Calculations on DyCu2Si2 [I4/mmm, #139] with r2SCAN meta-GGA yield a density of 7.42 g/cm³, an energy above competing phases of -122 meV/atom and a states at Fermi level of 0.23 per eV per atom.
Calculations on Ba2Pb2ZrO6 [R-3, #148] with r2SCAN meta-GGA yield a volume of 21.4 Å³/atom.
Calculations on ε1-Cu3Ge with r2SCAN meta-GGA yield a density of 8.84 g/cm³, an energy above competing phases of 15 meV/atom, a cohesive energy of 3.88 eV/atom and a states at Fermi level of 0.26 per eV per atom.
Calculations on TbSb2 [Cmce, #64] with r2SCAN+rVV10 yield a volume of 27.5 Å³/atom.
With r2SCAN meta-GGA, we obtain for NaTeO3 [R3] a magnetic moment of 0.00 μB/atom.
With HSE06 hybrid DFT, we obtain for zinc-blende GaSb [F-43m, #216] a volume of 28.9 Å³/atom.
With r2SCAN meta-GGA, we obtain for Hf2S [P63/mmc] a magnetic moment of 0.00 μB/atom.
With G0W0 with spin-orbit coupling, we obtain for SrMg2Al2N4 [P4/m, #83] a theoretical band gap of 4.34 eV.
With r2SCAN meta-GGA, we obtain for the (111) surface of LiTl2CoF6 [Fm-3m] (remark: may be polar) a surface energy of 0.31 J/m2.
Calculations on Li3CuS8 [P21/c, #14] with r2SCAN meta-GGA yield a density of 2.66 g/cm³, an energy above competing phases of 122 meV/atom, a cohesive energy of 3.17 eV/atom and a states at Fermi level of 0.64 per eV per atom.
Calculations on half-Heusler MgCuSn with r2SCAN meta-GGA yield a volume of 19.6 Å³/atom. When MgCuSn (F-43m) is measured, the volume is 20.09 Å³/atom (diffraction).
With r2SCAN meta-GGA, we obtain for GdMgRuB6 [P2/m, #10] (remark: without scattering by electrons or spins; metallic, and in good metals electrons carry most of the heat; the lattice part leaves out scattering by electrons, so may be too high) a lattice thermal conductivity along a at 300 K by the Boltzmann equation in r2SCAN of 16.89 W/(m K), a lattice thermal conductivity along b at 300 K by the Boltzmann equation in r2SCAN of 25.31 W/(m K), a lattice thermal conductivity along c at 300 K by the Boltzmann equation in r2SCAN of 14.71 W/(m K), a mean lattice thermal conductivity with one isotope of each element at 300 K by the Boltzmann equation in r2SCAN of 21.00 W/(m K) and a lattice thermal conductivity in its best direction at 300 K by the Boltzmann equation in r2SCAN of 25.31 W/(m K).